DFT results

Task: estimate the PET-OMAD-S (machine-learned potential) result for selenium incorporated on the carbon sublattice (Se_C) (next to 6 Ti) in RuVTiC [P3̄m1, trigonal] (1/8 substitution).
Answer: ΔE_sub 2.96 eV

Task: estimate the PBEsol result for the (112̄0) facet of silver subfluoride (Ag₂F) [P3̄m1, trigonal] (thickness t = 7.4 Å).
Answer: DOS within ~0.2 eV of EF 0.137 states/eV per atom

Q: What does PBE give for a neutral vacant aluminum site (VAl) (next to 1 As and 3 P) in Al₃Ga₃P₅As [P1, triclinic] (cell size N_atoms = 24)?
A: The calculated largest energy gap near the Fermi level is 1.206 eV and the calculated electronic gap between occupied and empty levels is 0.000 eV.

Task: estimate the PBEsol result for the (001) facet of MnP-type palladium monosilicide (thickness t = 6.1 Å).
Answer: WF 4.59 eV

Task: estimate the Stillinger-Weber (force field) result for Zn₄HgS₃Te₂ [R3m, rhombohedral].
Answer: atomic volume 24.0 Å³/atom

Q: What does MS2 give for the (0001) facet of 4H-germanium (13.4-Å-thick slab passivated with hydrogen)?
A: The calculated smallest direct gap is 0.422 eV.

Q: What does HSE06@PBE give for the (001) facet of HfO₂ (hafnium(IV) oxide) [Pbca, orthorhombic] (thickness t = 15.1 Å)?
A: The calculated bandgap energy is 5.05 eV.
When HfO2 (phase not stated) is measured, the band gap is 6.0 eV (gate oxide).

Q: What does PBE+D3 give for the (112̄0) facet of hexagonal zinc monosulfide (thickness t = 5.7 Å)?
A: The calculated bandgap energy is 2.89 eV.
Experimentally, bulk ZnS (2H, P63mc) has a band gap of 3.91 eV (2 K, gap at Gamma).

Q: What does PBEsol give for lead incorporated on the antimony sublattice (PbSb) in ullmannite-type PdSbS (1/8 substitution) (remark: doubtful: it includes the strain energy of another functional's geometry)?
A: The ΔE_sub is 0.10 eV.

Task: estimate the PBEsol result for arsenic incorporated on the sulfur sublattice (AsS) in SnPbS₂ [R3̄m, rhombohedral] (1/14 substitution).
Answer: lattice parameter along the a axis 4.113 angstrom, cell length c 20.25 angstrom, ⟨d⟩ from the doped site to its 6 NNs 2.886 angstrom and relative change in mean atomic volume 0.742 %

Q: What does WC give for WCrB₂ [Amm2, orthorhombic]?
A: The DOS within ~0.2 eV of EF is 0.550 states/eV per atom and the ⟨vF⟩ is 4.294 10⁵ m/s.

Task: estimate the LAK result for the (112̄0) facet of ordered SnSe₀.₅Te₀.₅ [R3̄m, rhombohedral] (thickness t = 6.5 Å).
Answer: calculated bandgap energy 0.00 eV

Q: What does r2SCAN give for Ir₃Ni [Pm3̄m, cubic] (remark: doubtful)?
A: The formation energy from the elements is 0.07 eV atom⁻¹.

Task: estimate the vdW-DF-cx result for the (11-20) surface of Ge3C [P3m1] (5.4 Å film) (remark: doubtful: it includes the strain energy of another functional's geometry).
Answer: surface energy per unit area 0.62 J m⁻²

Q: What does PBEsol give for the (100) facet of AlGaInSb₃ [Imm2, orthorhombic] (thickness t = 4.4 Å)?
A: The electron affinity is 3.95 eV.

Task: estimate the PBEsol result for a neutral interstitial boron atom (Bᵢ) in ZrSiTe (zirconium silicon telluride) [P4/nmm, tetragonal] (cell size N_atoms = 24).
Answer: greatest distance moved by any host atom 0.165 angstrom

Q: What does PBEsol give for the (112̄0) facet of ordered Hf₀.₅Zr₀.₅N [P6̄m2, hexagonal] (thickness t = 7.9 Å)?
A: The DOS within ~0.2 eV of EF is 0.542 states/eV per atom.

Task: estimate the PBE+D3(BJ) result for a sheet of β-GaSe [P63/mmc] (2 layers).
Answer: ionisation energy 5.50 eV
In the lab, GaSe (P-6m2) shows an ionisation energy of 5.4 eV (ultraviolet photoemission in ultrahigh vacuum).

Q: What does PBE give for the (112̄0) facet of Al₂GaInN₄ [P3m1, trigonal] (thickness t = 6.5 Å)?
A: The electron affinity is 4.17 eV.

Task: estimate the PBE result for scandium incorporated on the niobium sublattice (ScNb) (3-fold site) in Al₂Nb₃Ti₃C₄ [P3̄m1, trigonal] (doped with 16.7% scandium).
Answer: DOS within ~0.4 eV of EF 0.322 states/eV per atom

Task: estimate the PBEsol result for the (100) facet of TaAs (tantalum monoarsenide) [I4₁md, tetragonal] (thickness t = 3.4 Å).
Answer: mean distance to the closest neighbouring atom 2.515 angstrom, film thickness (nucleus to nucleus) 4.933 angstrom and smallest interatomic separation 2.474 angstrom

Q: What does LDA give for a two-dimensional crystal of MoAsBr [R3m, rhombohedral] (1-layer)?
A: The cleaving energy is 0.54 J m⁻².

Q: What does HSE06@PBE give for the (0001) facet of alpha-gallium sesquioxide (thickness t = 6.8 Å)?
A: The ionisation energy is 8.40 eV.

Task: estimate the rSCAN result for the (010) facet of InCsTe₃ [P2₁/c, monoclinic] (thickness t = 19.9 Å).
Answer: calculated smallest direct gap 1.456 eV